Computed values

HSE06@PBE run on monoclinic Zn₆SSe₂Te₃ (space group Pm), -3% (001) biaxial strain finished: calculated bandgap = 1.80 eV
CAM-B3LYP run on tetragonal PtS (space group P4₂/m), -1% (100) biaxial strain finished: calculated bandgap = 4.10 eV; vs measured: PtS (tetragonal, B17, P42/mmc): band gap 0.64 eV (polycrystal, thermal gap, p-type)
r2SCAN meta-GGA run on orthorhombic Cd₃SnS₂Se₂ (space group Pmm2), lattice parameters set to Pb₃SnS₂Se₂ values finished: calculated bandgap = 0.00 eV
HSE06 hybrid DFT run on trigonal Sc₃Ni₂Cu (space group P3̄m1), -2.4% (0001) biaxial strain finished: calculated bandgap = 0.00 eV
HSE06 hybrid DFT run on tetragonal BaTiO₃ (space group P4mm), ε_[110] = +1.2%, uniaxial finished: calculated bandgap = 3.12 eV; vs measured: unstrained BaTiO3 (tetragonal, P4mm): band gap 3.2 eV (approximate)
mBEEF run on MgTe (space group Fm-3m) finished: calculated bandgap = 0.95 eV; vs measured: MgTe (phase not stated): band gap 3.49 eV
HSE06 hybrid DFT run on CsAlTe2 (space group Ama2) finished: calculated bandgap = 2.91 eV
r2SCAN meta-GGA run on Ca2LaYMg4Si4 (space group C2/m) finished: calculated bandgap = 0.00 eV
HSE06 hybrid DFT run on hexagonal TaIn₂ (space group P6₂22), lattice parameters set to TaSn₂ values finished: calculated bandgap = 0.00 eV
GW (G0W0 from r2SCAN) run on TlPbI3 (space group Pnma) finished: calculated bandgap = 3.27 eV; vs measured: TlPbI3 (Cmcm): band gap 2.25 eV (single crystal)
DFT-LDA run on P3-NaVS₂, ε_[112̄0] = -2%, uniaxial (remark: not the ground state) finished: calculated bandgap = 0.00 eV
r2SCAN meta-GGA run on hexagonal Co₁₂Cu₃Pd (space group P6̄m2) finished: calculated bandgap = 0.00 eV
DFT (PBEsol) run on Mg2HgZnS4 (space group Cm), -1.5% biaxial strain in the (010) plane finished: calculated bandgap = 1.43 eV
r2SCAN+rVV10 run on monoclinic ordered CrBr₃.₅Cl₀.₅ (space group Cm), lattice parameters set to Mo₂Br₇Cl values finished: calculated bandgap = 0.47 eV
TPSSh run on trigonal PbMnZnF₆ (space group P312) finished: calculated bandgap = 3.52 eV
LDA (VWN) run on tetragonal MnCdS₂ (space group P4̄m2) (remark: not the ground state) finished: calculated bandgap = 0.51 eV; vs measured: Mn0.5Cd0.5S (alloy): optical gap 2.24 eV (powder, direct-gap plot, (αhν)^2, diffuse reflectance Tauc plot)